Calculated properties

r2SCAN, from the Fermi surface gives Ru2AlSi [Fm-3m] a mean plasma frequency of 6.69 eV.
DFT-r2SCAN gives yttrium oxycarbonate (Y<sub>2</sub>O<sub>2</sub>(CO<sub>3</sub>)) [Cmcm] a magnetic moment of 0.00 μB per atom.
DFT-HSE06 predicts that K3BiO3 [P213] has a calculated band gap of 4.46 eV.
r2SCAN+rVV10 gives aluminum antimonate (AlSbO<sub>4</sub>) [P2<sub>1</sub>2<sub>1</sub>2] an energy above competing phases of 30 meV/atom.
r2SCAN+U gives II-Ni<sub>4</sub>Nb<sub>2</sub>O<sub>9</sub> a shear modulus of 77 GPa and a Young's modulus of 201 GPa.
DFT-r2SCAN gives LuV<sub>31</sub>C<sub>31</sub>H [I4mm] a formation energy of -0.53 eV per atom.
DFT-r2SCAN gives Ba3 Cu4 F3 La1 O1 Se4 [P-1] a formation energy of -2.20 eV per atom.
PBEsol ΔSCF, scaled to measurement predicts that Br5 Gd1 K2 [Pnma] has an estimated energy of Ce³⁺'s lowest 4f-5d absorption of 3.58 eV.